We ran r2SCAN+rVV10 on La4As3 (space group I-43d, no. 220) and found that its average volume per atom is 28 Å³ per atom.

We ran HSE06 on SrBaSiSe4 (space group P21/m, no. 11) and found that its calculated band gap Eg is 3.1 eV.

We ran diffusion Monte Carlo on cohesion (with LDA's fixed nodes, against r2SCAN) on CaC2 (space group I4/mmm) and found that its DMC correction to the cohesive energy is -0.03 eV atom⁻¹.

When CdP2 (space group Pna21) is calculated with HSE06, the calculated min. direct gap is 2.43 eV and the calculated E_gap with SO coupling is 2.11 eV. In the lab, CdP2 (P43212) shows a band gap of 2.02 eV (single crystal, 293 K).

When ZnCd4Te5 (space group R3m, no. 160) is calculated with HSE06, the calculated min. direct gap is 1.57 eV and the calculated E_gap with SO coupling is 1.27 eV. In experiments on Cd0.8Zn0.2Te (alloy, F-43m), the optical gap is 1.57 eV (300 K, transmission cut-on energy, optical transmission). In experiments on ZnCd4Te5 (alloy, F-43m), the band gap is 1.57 eV (300 K, optical transmission cut-on).

We ran GLLB-SC on Os2Ge3 (space group P-4c2, no. 116) and found that its calculated difference between the direct and fundamental band gaps (GLLB-SC) is 0.00 eV.

We ran r2SCAN+rVV10 on wurtzite LiBr (space group P63mc, no. 186) and found that its ΔE (rock salt − this phase) is -13 meV per atom.

When Ba3AsN (space group Pm-3m) is calculated with r2SCAN, the B0 is 43 GPa.

When monoclinic BiLaOS2 is calculated with r2SCAN+rVV10, the net spin moment is 0.0 μ_B/atom.

When tetragonal Ni3Ta is calculated with a learned potential, quasi-harmonic to first order, on a structure that the potential relaxed and DFT didn't, the average linear thermal expansion coefficient at 300 K (machine-learning potential) is 9.0 10⁻⁶/K, the mean linear thermal expansion coefficient from 300 to 1000 K predicted by a machine-learning potential is 9.5 10⁻⁶/K, the thermodynamic Grüneisen parameter at 300 K computed with a machine-learned interatomic potential is 1.88, the MLIP-predicted isochoric thermal pressure coefficient at 300 K is 5.97 MPa/K, the axial thermal expansivity along a at T = 300 K using a machine-learned force field is 7.3 10⁻⁶/K and the αb (300 K, MLIP) is 7.3 10⁻⁶/K.

We ran r2SCAN on Sc2C3N6 (space group R-3c, no. 167) and found that its average volume per atom is 13 Å³ per atom.

When pyrophanite (TiMnO3) (space group R-3, no. 148) (u: 2.0, j: 0.76, double counting: following, bands: pbesol, kelvin: 600) is calculated with PBEsol+DMFT at 600 K with U = 2 eV and J = 0.76 eV, paramagnetic, the DMFT spectral gap in the paramagnetic state is 2.08 eV, the largest long-lived local moment along one axis in paramagnetic DMFT is 4.69 Bohr magnetons and the maximum root-mean-square z component of the instantaneous local moment in DMFT is 4.72 Bohr magnetons.

When Cr2YB6 (space group Immm, no. 71) (no spin) is calculated with r2SCAN, the density ρ is 5.23 g/cc, the E_coh per atom is 5.91 eV atom⁻¹ and the density of states at the Fermi level is 0.438 per eV per atom.

We ran r2SCAN on Y2O2Te (space group P-3m1, no. 164) and found that its B0 is 104 GPa.

We ran r2SCAN on Al4Y2Sr6O15 (space group P2/c, no. 13) and found that its average volume per atom is 14 Å³ per atom.

When MnMgLa2Sr2O8 (space group Pmm2, no. 25) is calculated with r2SCAN, the average volume per atom is 13 Å³ per atom.

When V3CAs (space group Cmcm, no. 63) is calculated with PBEsol, the calculated band gap Eg is 0.0 eV.

We ran r2SCAN+U on CuZnW2O8 (space group P-1) and found that its density ρ is 7.86 g/cc and its energy above the lowest-energy combination of other phases is 8 meV per atom.

We ran r2SCAN on the (211) facet of Mo2SrBaO6 (space group Fm-3m, no. 225) and found that its vacuum work function is 3.5 eV.

We ran r2SCAN+U on Er2CuS2O14Te2 (space group P-1, no. 2) (remark: 4f moments left out) and found that its net spin moment is 0.0 μ_B/atom.

We ran r2SCAN on Pd21Mn11 (space group P4/mmm, no. 123) and found that its μ_0M (r2SCAN) is 0.53 T, its anisotropy field μ0H_A (self-consistent r2SCAN) is -2.4 T, its theoretical limit of the maximum energy product (self-consistent r2SCAN) is 0 kJ/m³ and its magnetic hardness parameter κ (self-consistent r2SCAN) is 0.00.

When the (010) facet of Ga2Co3Ge (space group Cmmm, no. 65) is calculated with r2SCAN, the vacuum work function is 4.7 eV.

When tetragonal Ru2Sr3O7 is calculated with r2SCAN, the B0 is 156 GPa.

When WMnYRbO6 (space group P21, no. 4) is calculated with r2SCAN+U, the maximum magnetic moment on an individual atom is 4.03 Bohr magnetons, the saturation magnetic polarisation Js is 0.00 T and the energetic preference for ferromagnetism over the lowest-lying alternative ordering is -4 meV per magnetic atom.